First-principles data

Crystal  Symmetry  Case  Method  Remark  Result  experiment
trigonal LaLuAl₂O₆  #164  -  HSE06@PBE  -  theoretical bandgap 5.19 eV  -
Mg2CdZn3O6  Cm  -2.25% uniaxial strain along [001]  DFT-r2SCAN  -  total (electronic + ionic) dielectric constant 8.0  -
monoclinic Sb₄S₂TeSeI₄  #6  -  MS2  -  harmonic mean of the directional hole effective masses 1.668 m0  -
rhombohedral ordered ZnS₀.₅Se₀.₅  #160  -  PET-OMat-S (machine-learned potential)  -  volume per atom 21.9 Å3/atom  -
tetragonal BaPd₂Sb₂  #123  +2% biaxial strain in the (001) plane, other dimensions held  CHGNet 0.3.0 (machine-learned potential)  -  minimum optical phonon frequency ω_min at the Γ point (imaginary modes negative) -25.30 1/cm  -
wurtzite zinc sulfide  -  +1% biaxial strain in the (0001) plane  PET-OMat-S (machine-learned potential)  -  E(ε) − E(0) 1.896 meV atom⁻¹; mean in-plane stress σ∥ (positive = tensile) 1.471 GPa  -
In5GaTe6  -  sheet  HSE06@PBE  -  ionisation energy 5.72 eV  -
In5Sn  R32  -  DFT-PBEsol  -  volume per atom 25.9 Å3/atom  -
Na3Au3Sb2  R-3m  -  RPBE  doubtful  density of states within about 0.2 eV of the Fermi energy 0.043 states/eV per atom  -
trigonal TaSi₄C₃Ge₂  #156  -  DFT-PBE  -  density of states within about 0.2 eV of the Fermi energy 0.300 states/eV per atom  -
trigonal GeZn₂O₃  #156  -  DFT-r2SCAN  -  volume per atom 13.5 Å3/atom  -
cubic Sr₄Cl₅F₃  #215  -  PET-MAD-S 1.6 (machine-learned potential)  -  minimum optical phonon frequency ω_min at the Γ point (imaginary modes negative) -97.32 1/cm  -
monoclinic InGaAlP₃  #8  -  DFT (LDA)  doubtful  electron effective mass m* 0.34 m0  -
ScPbPBr2  P-6m2  at 3 GPa  DFT (LDA)  -  volume per atom 30.1 Å3/atom  -
cubic WCo  #221  -  DFT (LDA)  -  volume per atom 12.7 Å3/atom  -
cubic Cr₂₁Ga₂C₆  #225  -  DFT-PBE  -  magnetization M 0.04 μB/atom  -
NaBeSb  P63/mmc  -2.4% biaxial strain in the (0001) plane, other dimensions held  DFT-r2SCAN  -  minimum optical phonon frequency ω_min at the Γ point (imaginary modes negative) 52.04 1/cm  -
orthorhombic BC₂N  #25  -0.75% biaxial strain in the (100) plane  DFT-PBE  -  E(ε) − E(0) 2.263 meV atom⁻¹; mean in-plane stress σ∥ (positive = tensile) -7.719 GPa  -
monoclinic ordered NiGe₀.₃₇₅Si₀.₆₂₅  #6  -2.25% biaxial strain in the (001) plane  DFT-PBE  -  density of states within about 0.4 eV of the Fermi energy 0.302 states/eV per atom  -
rhombohedral Li₂BiNbO₆  #148  at 6 GPa  DFT-PBE  -  relative volume variation -4.453 %  -
orthorhombic SrInMnO₄  #62  -  PBE+U  -  a 7.633 Å; b 5.824 Å; lattice parameter c 10.17 Å  -
hexagonal GdNiAl₉  #194  -  PBE+U  -  magnetization M 0.68 μB/atom  -
tetragonal CrTi₅ZrN₇  #107  -  MACE-MPA-0 (machine-learned potential)  -  minimum optical phonon frequency ω_min at the Γ point (imaginary modes negative) 75.85 1/cm  -
IrSi  P213  -  PET-OMat-S (machine-learned potential)  -  E_form -0.59 eV per atom  IrSi (Pnma): formation enthalpy = -0.694 eV/atom (298 K)
wurtzite indium antimonide  -  +2% biaxial strain in the (11-20) plane  WC  -  theoretical bandgap 0.00 eV  unstrained InSb (sphalerite, F-43m): band gap = 0.17 eV (300 K, direct)
trigonal Mg₃SeTe₂  #156  +1% biaxial strain in the (0001) plane, other dimensions held  HSE06@PBE  -  theoretical bandgap 2.64 eV  -
monoclinic ordered SnS₀.₈₇₅Se₀.₁₂₅  #10  -  DFT-r2SCAN  -  mean distance d_avg of the 6 nearest atoms from the Sn site 2.917 Å  -
monoclinic Hf₂ZrTaSe₈  #10  -  DFT (LDA)  doubtful: it includes the strain energy of another functional's geometry  E_form -1.17 eV per atom  -
monoclinic Ga₃P₂As  #9  -1% biaxial strain in the (001) plane  HSE06@PBE  -  theoretical bandgap 2.08 eV  -
rhombohedral aluminum hydride  #167  -0.8% biaxial strain in the (0001) plane  GW (G₀W₀@PBE)  -  theoretical bandgap 4.27 eV  unstrained AlH3 (R-3c): optical gap = 3.72 eV (powder, UV-vis diffuse reflectance absorption edge)
orthorhombic Na₄CrAuO₅  #63  -  PBE+U  -  a 9.732 Å; b 5.842 Å; lattice parameter c 10.59 Å  -
rhombohedral MgZn₄S₃Se₂  #160  -0.8% biaxial strain in the (0001) plane  rSCAN  -  electron effective mass m* 0.19 m0  -